orthorhombic ZrTiGe2O8 (#71) was studied in GW (G₀W₀@PBE), where its calculated smallest valence-to-conduction band gap at the same k-point equals 3.077 eV.

Within DFT (PBEsol), monoclinic Na2TiCrS4 (#10) (on the lattice of Na2TiCrSe4) is found to have a net magnetic moment μ of 0.50 μB/atom.

NaBiHf2O6 (Imm2) was studied in HISS+SOC, where its lowest ω_opt(Γ) (< 0 if imaginary) equals 52.91 cm⁻¹.

monoclinic ZrSn3TeSe7 (#6) was studied in r2SCAN+rVV10, where its E_form equals -0.63 eV atom⁻¹.

trigonal Sc2O2Se (#164) was studied in AM05+U, where its hole conductivity effective mass (directional harmonic mean) equals 0.451 m_0.

CrB-type MoB (+0.5% biaxial strain in the (010) plane) was studied in LAK, where its cell volume per atom equals 10.6 A^3/atom. Experiment gives unstrained MoB (I41/amd) a volume of 10.23 Å³/atom (diffraction).

Within HSE06 hybrid DFT, tetragonal Ag2HgGeSe4 (#82) is found to have a calculated smallest valence-to-conduction band gap at the same k-point of 0.826 eV and a hole conductivity effective mass (directional harmonic mean) of 0.359 m_0.

tetragonal CaZn2Ga4 (#139) was studied in HSE06 hybrid DFT, where its calculated VBM–CBM gap equals 0.00 eV.

orthorhombic VAl2 (#65) was studied in r2SCAN-L, where its calculated VBM–CBM gap equals 0.00 eV.

trigonal InGa3P3Sb (#156) was studied in HSE06 hybrid DFT, where its average electron effective mass equals 0.17 m_0.

cubic Cs2LiWF6 (#225) was studied in PET-MAD-S 1.6 (machine-learned potential), where its E_form equals -2.62 eV atom⁻¹.

trigonal ordered Ga0.75Al0.25Sb (#156) was studied in PET-OMAD-S (machine-learned potential), where its E_form equals -0.12 eV atom⁻¹.

Within optB88-vdW, monoclinic TlCdInI2Br4 (#5) is found to have an energy relative to the composition-weighted average of TlCdInBr6 and TlCdInI6 in their P312 forms of -1.425 meV per atom.

tetragonal ordered MgS0.2Se0.8 (#139) (+1.5% biaxial strain in the (001) plane, other dimensions held) was studied in r2SCAN meta-GGA, where its lowest ω_opt(Γ) (< 0 if imaginary) equals 69.52 cm⁻¹, its relative permittivity ε_r (electronic contribution, averaged over directions) equals 5.580, its n_avg (long-wavelength limit, mean over directions) equals 2.362 and its birefringence Δn (n_e − n_o) equals -0.012.

Within r2SCAN meta-GGA, cubic BN (-1% uniaxial strain along [001]) is found to have a lowest ω_opt(Γ) (< 0 if imaginary) of 1049 cm⁻¹, a relative permittivity ε_r (electronic contribution, averaged over directions) of 4.448, a n_avg (long-wavelength limit, mean over directions) of 2.109 and a birefringence Δn (n_e − n_o) of -0.012. Experimentally, unstrained BN (cubic (zincblende), F-43m) has a refractive index of 2.117 (at 589 nm, 300 K). Experimentally, unstrained BN (cubic, F-43m) has an electronic permittivity of 4.5 (300 K). Experimentally, unstrained BN (hexagonal layered (hBN), P63/mmc) has a size of the birefringence of 0.9 (single crystal, at 250 nm, optically negative, imaging spectroscopic ellipsometry).

cubic FePd7 (#225) was studied in DFT (PBEsol), where its net magnetic moment μ equals 0.65 μB/atom.

cubic ScIr3C (#221) was studied in DFT (PBEsol), where its lowest ω_opt(Γ) (< 0 if imaginary) equals 60.93 cm⁻¹.

Within DFT (PBEsol), MgRhZn (Amm2) (+1% biaxial strain in the (100) plane) is found to have a cell volume per atom of 14.6 A^3/atom.

rhombohedral Ti2GeO (#166) was studied in r2SCAN meta-GGA, where its ρ equals 6.032 g/cm^3, its mean nearest-neighbour (NN) spacing equals 2.291 Å, its cell parameter a equals 2.887 Å, its c-axis lattice parameter equals 21.09 Å and its mean O-site bond distance (CN = 6) equals 2.144 Å.

monoclinic Y2Fe2CSi2 (#12) (at 1.5 GPa) was studied in HISS, where its calculated VBM–CBM gap equals 0.00 eV. Experimentally, Y2Fe2CSi2 (C2/m) at ambient pressure has a band gap of 0 eV (a metal, no gap).

hexagonal TiBiS2 (#187) was studied in DFT-LDA, where its net magnetic moment μ equals 0.00 μB/atom.

Within DFT (PBEsol), Cd2Sn2AsBiSb2 (C2) (on the lattice of Zn2Sn2AsBiSb2) (remark: without LO-TO splitting) is found to have a top zone-centre optical mode of 226 cm⁻¹.

TiTaNbRh (F-43m) was studied in DFT-LDA, where its electronic DOS in a window of about ±0.2 eV centered on the Fermi energy equals 0.831 states/eV per atom.

monoclinic MgAgAl4 (#12) (+0.8% biaxial strain in the (001) plane) was studied in SCAN, where its calculated VBM–CBM gap equals 0.00 eV.

Within HSE06 hybrid DFT, TiCuAl (P4/nmm) (on the lattice of VCuAl) is found to have an electronic DOS in a window of about ±0.2 eV centered on the Fermi energy of 0.445 states/eV per atom.

Within DFT-LDA, cubic ScNiAs (#216) (on the lattice of ScPdAs) is found to have a net magnetic moment μ of 0.00 μB/atom.

Within DFT (PBEsol), Lu2VAsO8 (I-4m2) is found to have a cell volume per atom of 12.7 A^3/atom.

Within DFT (PBEsol), CsRbTe (P4/nmm) (-3% biaxial strain in the (001) plane) is found to have a lowest ω_opt(Γ) (< 0 if imaginary) of 40.34 cm⁻¹, a relative permittivity ε_r (electronic contribution, averaged over directions) of 3.647, a n_avg (long-wavelength limit, mean over directions) of 1.910 and a birefringence Δn (n_e − n_o) of 0.020.

Within r2SCAN+rVV10, trigonal ZrSn2SSe5 (#156) is found to have a cell parameter a of 3.793 Å, a c-axis lattice parameter of 18.53 Å, a ρ of 5.435 g/cm^3 and a mean nearest-neighbour (NN) spacing of 2.676 Å.

Within r2SCAN meta-GGA, rhombohedral NbMo2C2 (#166) is found to have an E_form of -0.32 eV atom⁻¹.

Within r2SCAN meta-GGA, zinc blende InP (#216) (-2.25% biaxial strain in the (110) plane, other dimensions held) is found to have a mean nearest-neighbour (NN) spacing of 2.514 Å, a shortest P nearest-neighbour distance of 2.514 Å and a longest P–X distance (X = first-shell neighbor) of 2.524 Å.

Within DFT (PBEsol), trigonal In5AlN3As3 (#156) is found to have a cell volume per atom of 20.4 A^3/atom.